DFT results

compound	space group	system	observed	functional	remark	result
GaBi	P4/nmm	-	-	DFT-PBEsol	-	density 9.024 g/cc; mean nearest-neighbour distance 2.946 Å; lattice parameter along the a axis 4.670 Å; c-axis lattice parameter 4.702 Å; avg. NN distance at the Ga site (12 neighbors) 3.326 Å
Al3BSb2As2	Pmm2	-	-	DFT-PBEsol	-	density 4.322 g/cc; mean nearest-neighbour distance 2.418 Å; lattice parameter along the a axis 3.990 Å; b 4.011 Å; c-axis lattice parameter 11.65 Å; avg. NN distance at the Sb site (4 neighbors) 2.544 Å
zinc-blende GaP	F-43m	-	density 4.13 g/cm³ (theoretical density), a = 5.451 Å (powder X-ray diffraction)	DFT (LDA)	-	density 4.278 g/cc; mean nearest-neighbour distance 2.333 Å; lattice parameter along the a axis 5.387 Å; avg. NN distance at the Ga site (4 neighbors) 2.333 Å
CsCl-type CoAl	-	-	density 6.04 g/cm³ (cubic, theoretical density)	DFT-PBE	-	density 6.118 g/cc; mean nearest-neighbour distance 2.474 Å
FeRe2CSn	P4/mmm	-	-	DFT-PBE	not the ground state	density 13.71 g/cc; mean nearest-neighbour distance 2.185 Å; lattice parameter along the a axis 4.165 Å; c-axis lattice parameter 3.905 Å; avg. NN distance at the Re site (2 neighbors) 2.082 Å
K	R-3m	-	K (Im-3m): density 862 kg/m³, or 0.862 g/cm³ (293 K)	DFT-PBE	-	density 0.880 g/cc; mean nearest-neighbour distance 4.684 Å; lattice parameter along the a axis 4.684 Å; c-axis lattice parameter 34.96 Å; shortest distance between potassium and a neighbouring atom 4.684 Å
Mg2PI	R3m	-	-	PBE+D3(BJ)	-	density 2.951 g/cc; mean nearest-neighbour distance 2.534 Å; lattice parameter along the a axis 4.285 Å; c-axis lattice parameter 21.92 Å; avg. NN distance at the P site (4 neighbors) 2.454 Å
InGa3Al3N7	Cm	-	-	DFT-PBEsol	-	density 5.195 g/cc; mean nearest-neighbour distance 1.921 Å; lattice parameter along the a axis 10.59 Å; b 3.188 Å; c-axis lattice parameter 9.575 Å; β angle of the conventional unit cell 95.66 degrees
ordered CdS0.5Se0.5	P4/mmm	-	-	DFT-r2SCAN	-	density 6.440 g/cc; mean nearest-neighbour distance 2.784 Å; lattice parameter along the a axis 3.944 Å; c-axis lattice parameter 5.567 Å; avg. NN distance at the Cd site (6 neighbors) 2.787 Å
alpha-LiMgP	-	+1% uniaxial strain along [110]	-	DFT-PBEsol	-	density 1.932 g/cc; mean nearest-neighbour distance 2.581 Å; shortest bond length from P to its first coordination sphere 2.579 Å; largest P–ligand distance in the first coordination shell 2.601 Å; strain averaged over the two transverse directions -0.189 %
NbZrSnS6	P3m1	-	-	DFT-PBE	-	density 4.258 g/cc; mean nearest-neighbour distance 2.557 Å; lattice parameter along the a axis 4.478 Å; c-axis lattice parameter 11.12 Å; avg. NN distance at the Nb site (8 neighbors) 2.588 Å
Ge2Bi2STe4	Cm	-	-	DFT-r2SCAN	-	density 6.187 g/cc; mean nearest-neighbour distance 2.728 Å; lattice parameter along the a axis 13.96 Å; b 6.084 Å; c-axis lattice parameter 9.725 Å; β angle of the conventional unit cell 134.1 degrees